{"formula": "C40 CrSi2", "case": "under 3 GPa", "xc": "rSCAN", "calculated lowest direct band-gap energy E_dir [eV]": 0.773, "expt.": "CrSi2 (P6222) at ambient pressure: smallest direct gap 0.67 eV (optical absorption)"}
{"formula": "monoclinic Li2GeS3", "sg": "No. 9", "xc": "SCAN", "calculated lowest direct band-gap energy E_dir [eV]": 2.710}
{"formula": "double perovskite ReBa2LiO6", "xc": "GW (G0W0@PBE)", "calculated lowest direct band-gap energy E_dir [eV]": 3.448}
{"formula": "monoclinic Ti2SiO6", "sg": "No. 5", "case": "uniaxially strained by -3% along [001]", "xc": "HSE06", "calculated lowest direct band-gap energy E_dir [eV]": 5.470}
{"formula": "rhombohedral In2AlBZrO6", "sg": "No. 160", "xc": "HSE06@PBE", "calculated lowest direct band-gap energy E_dir [eV]": 3.255}
{"formula": "InGaAl2Sb4", "sg": "Pmm2", "xc": "PBEsol", "calculated lowest direct band-gap energy E_dir [eV]": 0.502}
{"formula": "rhombohedral Sb2SSeTe", "sg": "No. 160", "case": "(0001) in-plane biaxial strain of +0.75%", "xc": "LDA", "calculated lowest direct band-gap energy E_dir [eV]": 0.521}
{"formula": "orthorhombic Nb2O5", "sg": "No. 65", "case": "uniaxially strained by +2% along [001]", "xc": "HSE06@PBE", "calculated lowest direct band-gap energy E_dir [eV]": 3.889, "expt.": "unstrained Nb2O5 (orthorhombic, Pbam): band gap 3.5 eV"}
{"formula": "CdZnMo2O8", "sg": "P2", "case": "+1.6% biaxial strain in the (100) plane, other dimensions held", "xc": "WC", "calculated lowest direct band-gap energy E_dir [eV]": 2.066}
{"formula": "GeSiN2O", "sg": "Cc", "case": "at 4 GPa", "xc": "PBE0", "calculated lowest direct band-gap energy E_dir [eV]": 6.245}
{"formula": "monoclinic ordered Sn0.5Ge1.5SiN4", "sg": "No. 6", "xc": "HSE06@PBE", "calculated lowest direct band-gap energy E_dir [eV]": 3.360}
{"formula": "orthorhombic Ti2PbBaO6", "sg": "No. 38", "xc": "PBE", "remark": "doubtful: it relaxed to a cell whose proportions differ from the given one's by over 8%", "calculated lowest direct band-gap energy E_dir [eV]": 2.168}
{"formula": "zincblende CdS", "xc": "HSE06", "calculated lowest direct band-gap energy E_dir [eV]": 2.191, "expt.": "band gap 2.42 eV (sphalerite, 298 K)"}
{"formula": "Cd3SeTe2", "sg": "C222", "case": "-4.5% biaxial strain in the (100) plane, other dimensions held", "xc": "r2SCAN", "calculated lowest direct band-gap energy E_dir [eV]": 0.841}
{"formula": "monoclinic ordered Sn0.5Ge0.5S0.25Se0.75", "sg": "No. 6", "case": "uniaxially strained by -1.2% along [100]", "xc": "PBEsol0", "calculated lowest direct band-gap energy E_dir [eV]": 1.889}
{"formula": "monoclinic ordered Ga1.5Al0.5O3", "sg": "No. 8", "case": "under 3 GPa", "xc": "PBEsol", "calculated lowest direct band-gap energy E_dir [eV]": 2.803, "expt.": "Ga1.5Al0.5O3 (alloy, monoclinic beta, C2/m): band gap 5.15 eV (film, XPS energy loss onset)"}